Computed values

KNCO in R3m, rhombohedral was studied in HSE06@PBE, where its calculated energy band gap equals 5.80 eV.
Within GW (G0W0 from PBE), α-CsSnI3 in Pm-3m (+2% uniaxial strain along [001]) is found to have a calculated energy band gap of 0.78 eV.
Within HSE06@PBE, WMo3S8 in Pmm2, orthorhombic (+0.75% biaxial strain in the (010) plane) is found to have a calculated energy band gap of 1.31 eV.
Within r2SCAN meta-GGA, Ga2S2Te in I4/mmm, tetragonal is found to have a calculated energy band gap of 0.00 eV.
As measured, unstrained NbC0.5 (alloy, orthorhombic) has a band gap of 0 eV (a metal, no gap). Nb2C in P-3m1, trigonal (+2.4% biaxial strain in the (0001) plane, other dimensions held) was studied in DFT (PBEsol), where its calculated energy band gap equals 0.00 eV.
As measured, Nd2O3 (P-3m1) has a band gap of 4.7 eV. Within DFT (PBEsol), hexagonal Nd2O3 is found to have a calculated energy band gap of 0.00 eV.
In experiments on unstrained In2S3 (beta, tetragonal, I41/amd), the band gap is 2.0 eV (single crystal, optical absorption). Within HSE06@PBE, In2S3 in R-3m, rhombohedral (+2% uniaxial strain along [1-100]) is found to have a calculated energy band gap of 1.14 eV.
Within HSE06 hybrid DFT, CdSnCl4 in C2/m, monoclinic is found to have a calculated energy band gap of 3.78 eV.
Experimentally, unstrained CeO2 (Fm-3m) has a band gap of 3.2 eV (approximate value). fluorite CeO2 (+0.5% biaxial strain in the (001) plane) was studied in HSE06 hybrid DFT, where its calculated energy band gap equals 3.54 eV.
SnC in P63mc, hexagonal was studied in DFT (PBEsol), where its calculated energy band gap equals 0.79 eV.
Hf2Nb3N5 in R-3m (at 5 GPa) was studied in DFT (PBE), where its calculated energy band gap equals 0.00 eV.
In the lab, unstrained SrTiO3 (cubic perovskite, Pm-3m) shows a band gap of 3.3 eV (indirect, approximate). Within TPSS, cubic perovskite SrTiO3 (+2.4% uniaxial strain along [111]) is found to have a calculated energy band gap of 2.01 eV.
WVS3Se in P3m1 was studied in DFT-LDA, where its calculated energy band gap equals 0.00 eV.
Within LAK, GeSi2O6 in C2, monoclinic (+2.4% biaxial strain in the (001) plane) is found to have a calculated energy band gap of 5.38 eV.
Within GW (G0W0 from PBE), Ge4S2SeTe in Pm (+2% biaxial strain in the (001) plane, other dimensions held) is found to have a calculated energy band gap of 1.13 eV.
Within GW (G0W0 from PBE), OsTeSe in Pmn21, orthorhombic (on the lattice of FeTeSe) is found to have a calculated energy band gap of 0.72 eV.
Experimentally, TaSe2 (2H, P63/mmc) at ambient pressure has a band gap of 0 eV (a metal, no gap). Within PBE+D3(BJ), TaSe2 in P63/mmc, hexagonal (at 4 GPa) is found to have a calculated energy band gap of 0.00 eV.
As measured, SiSe2 (phase not stated) has a band gap of 2.4 eV. SiSe2 in P3121 was studied in RPBE, where its calculated energy band gap equals 1.81 eV.
LaTi2BiO6 in R32 (-0.8% biaxial strain in the (0001) plane) was studied in DFT-LDA, where its calculated energy band gap equals 0.00 eV.
An ultrathin sheet of HfSSe was studied in WC, where its calculated energy band gap equals 0.66 eV.
Within HSE06 hybrid DFT, W3MoSe4Te4 in Pmm2, orthorhombic (-3% uniaxial strain along [001]) is found to have a calculated energy band gap of 1.13 eV.
In the lab, MgCu2SiS4 (Pmn21) shows a band gap of 3.2 eV (powder, UV/Vis/NIR diffuse reflectance). MgCu2SiS4 in Pmn21, orthorhombic was studied in PBE0, where its calculated energy band gap equals 3.69 eV.
Experiment gives Mo0.5W0.5Se2 (monolayer, P63/mmc) an optical gap of 1.63 eV (monolayer, 12 K, photoluminescence). MoWSe4 in P-6m2, hexagonal was studied in PBE+SOC, where its calculated energy band gap equals 0.70 eV.
Within DFT (PBEsol), Ti2NbVSi4 in Pmmm, orthorhombic (-1.5% biaxial strain in the (001) plane) is found to have a calculated energy band gap of 0.00 eV.